First-principles data

Calculations on B2 Cr1 Nb2 (P4/mbm) with DFT (PBE) yield a lattice constant a of 5.946 Å, a lattice constant c of 3.250 Å, a density of 7.500 g/cm³ and a mean distance to the nearest neighbour of 2.181 Å. In experiments on B2 Cr1 Nb2 (P4/mbm), a = 5.925, c = 3.24 Å (powder, experimental cell quoted from ICSD 613529). Calculations on O1 Sc2 Se1 Te1 (R3m) with PBE+D3(BJ) yield a volume of 19.1 Å³ per atom. With PBE+U, we obtain for Mn1 O8 Pb2 Sn2 (P21/m) a magnetic moment of 0.00 μB per atom. With rev-vdW-DF2, we obtain for lead metavanadate (PbV2O6) (C2/m) (biaxially strained by +1.5% in the (001) plane) a lattice constant a of 15.93 Å, a lattice constant b of 3.725 Å, a lattice constant c of 9.418 Å, a density of 5.118 g/cm³, a mean distance to the nearest neighbour of 1.808 Å and a shortest distance from V to its first shell of neighbours of 1.646 Å. When unstrained PbV2O6 (Pnma) is measured, the density is 5.88 g/cm³. With SevenNet-l3i5 (machine-learned potential), we obtain for Hf1 Nb2 O8 Zr1 (P-4m2) a volume of 11.4 Å³ per atom. With DFT (PBEsol), we obtain for HfGe2SiO8 (Pm) a mean distance from the Ge site to its 6 nearest neighbours of 1.905 Å. Calculations on NiFe (R-3m) (+1% biaxial strain in the (0001) plane) with DFT (PBE) (remark: doubtful) yield an energy relative to the unstrained cell of 2.292 meV/atom. Calculations on paraelectric LiNbO3 (R-3c) (at 20 GPa) with DFT-LDA yield a volume of 9.4 Å³ per atom. In experiments on LiNbO3 (R-3c) at ambient pressure, the volume is 10.29 Å³/atom (diffraction). With GFN1-xTB (tight binding), we obtain for 3R-tungsten disulfide (remark: without LO-TO splitting) a highest zone-center phonon of 445 cm⁻¹. In experiments on WS2 (P63/mmc), the highest zone-centre phonon is 438 cm⁻¹ (at 300 K, by infrared reflectance, on a pressed pellet). With r2SCAN meta-GGA, we obtain for N2 Ta1 V1 (P-6m2) (biaxially strained by +1% in the (0001) plane) a volume of 9.9 Å³ per atom. Calculations on gamma-InSe (R3m) with PBE+D3(BJ) yield a shear modulus (Hill average) of 14.89 GPa, a Young's modulus (Hill average) of 37.73 GPa, an elastic constant C11 of 64.12 GPa, an elastic constant C12 of 20.51 GPa and an elastic constant C13 of 13.36 GPa. With DFT (PBEsol), we obtain for Cd1 Hg1 Se3 Zn1 (P3m1) a lowest optical phonon at the zone centre (negative if imaginary) of 22.74 cm⁻¹. Calculations on C2 Cr1 Nb1 (P4/mmm) with PET-OMat-S (machine-learned potential) yield a volume of 10.3 Å³ per atom. Calculations on Mo4 N6 Ti1 Zr1 (P-3m1) with r2SCAN+rVV10 yield a density of states within about 0.4 eV of the Fermi level of 0.347 states/eV per atom. Calculations on Ca1 Pt5 (P6/mmm) with DFT (PBEsol) yield a volume of 17.8 Å³ per atom. Calculations on ordered Hf0.25Ti0.75Si (Pmmm) (pressure: 5 GPa) with rVV10 yield a computed band gap of 0.00 eV. Calculations on La2AlAs3 (P-6m2) (at 1 GPa) with DFT (PBEsol) yield a lattice constant a of 4.057 Å, a lattice constant c of 10.54 Å, a density of 5.855 g/cm³, a mean distance to the nearest neighbour of 2.889 Å, a shortest distance from La to its first shell of neighbours of 2.997 Å and a longest distance from La to its first shell of neighbours of 3.348 Å. Calculations on Cd1 Eu1 P2 Zn1 (P3m1) (biaxially strained by -1.5% in the (11-20) plane) with DFT (PBEsol) yield a lattice constant a of 4.123 Å, a lattice constant c of 6.749 Å, a density of 6.464 g/cm³, a mean distance to the nearest neighbour of 2.578 Å, a shortest distance from Zn to its first shell of neighbours of 2.472 Å and a longest distance from Zn to its first shell of neighbours of 2.684 Å. With AM05, we obtain for Hf2 Nb1 O8 V1 (I-4) a magnetic moment of 0.17 μB per atom. Calculations on In1 N4 Sc2 Y1 (R3m) (biaxially strained by -0.75% in the (0001) plane) with DFT (PBE) (remark: doubtful) yield a hole mass (harmonic mean over directions) of 0.419 m_e. Calculations on B1 lead telluride (biaxially strained by +2% in the (001) plane) with DFT (PBEsol) yield a density of 8.001 g/cm³, a mean distance to the nearest neighbour of 3.217 Å, a shortest distance from Te to its first shell of neighbours of 3.217 Å, a longest distance from Te to its first shell of neighbours of 3.286 Å and a strain normal to the (001) plane of -0.154 %. In experiments on unstrained PbTe (cubic, Fm-3m), the density is 8.164 g/cm³ (298 K). With GW (G₀W₀@PBE), we obtain for osmium diantimonide (OsSb2) (Pnnm) a computed band gap of 0.76 eV. When it is measured, the band gap is 0.2 eV. With GW (G₀W₀@PBE), we obtain for Pt1 S4 Sn1 (P-3m1) (biaxially strained by +0.75% in the (0001) plane) a computed band gap of 1.05 eV. With SCAN, we obtain for Cd (P6/mmm) a volume of 22.0 Å³ per atom. In the lab, Cd (P63/mmc) shows a volume of 21.59 Å³/atom (diffraction). With DFT (PBE), we obtain for BaSr2Ti3O9 (P-3m1) (-1% biaxial strain in the (0001) plane) a volume of 12.4 Å³ per atom. With RPBE, we obtain for L10 iron platinum a density of states within about 0.2 eV of the Fermi level of 0.693 states/eV per atom, a mean Fermi velocity of 4.914 10⁵ m/s, a spin polarisation near the Fermi level of -45.34 % and a largest spin moment on one atom of 3.002 μB. Experiment gives FePt (P4/mmm) an ordered moment of 2.8 μB (for Fe, by neutron diffraction, on a bulk sample). Calculations on Al1 Cu2 In1 O4 (P-3m1) with HSE06 hybrid DFT yield a computed smallest direct gap of 3.235 eV. With PET-MAD-S 1.6+D3(BJ) (machine-learned potential), we obtain for antimony(III) telluride (Sb2Te3) (R-3m) (+1% (0001) biaxial strain, out-of-plane dimension fixed) an energy relative to the unstrained cell of 1.568 meV/atom and a mean in-plane stress, positive in tension of 0.746 GPa. With DFT (PBE), we obtain for marcasite-type ruthenium diantimonide (Pnnm) (biaxially strained by -1.5% in the (100) plane) a computed band gap of 0.00 eV. In experiments on unstrained RuSb2 (marcasite, Pnnm), the band gap is 0.29 eV (single crystal, electrical resistivity). With PET-OMat-S (machine-learned potential), we obtain for ordered Mg0.5Zn0.5O (P3m1) (biaxially strained by -0.5% in the (0001) plane) an energy relative to the unstrained cell of 0.363 meV/atom and a mean in-plane stress, positive in tension of -0.959 GPa. With Stillinger-Weber (force field), we obtain for HgZnS2 (P3m1) (+1% biaxial strain in the (10-10) plane) a lowest optical phonon at the zone centre (negative if imaginary) of 68.73 cm⁻¹. With r2SCAN meta-GGA, we obtain for ordered Sn0.5Si0.5O2 (P-3m1) (remark: doubtful) a hole mass (harmonic mean over directions) of 2.329 m_e.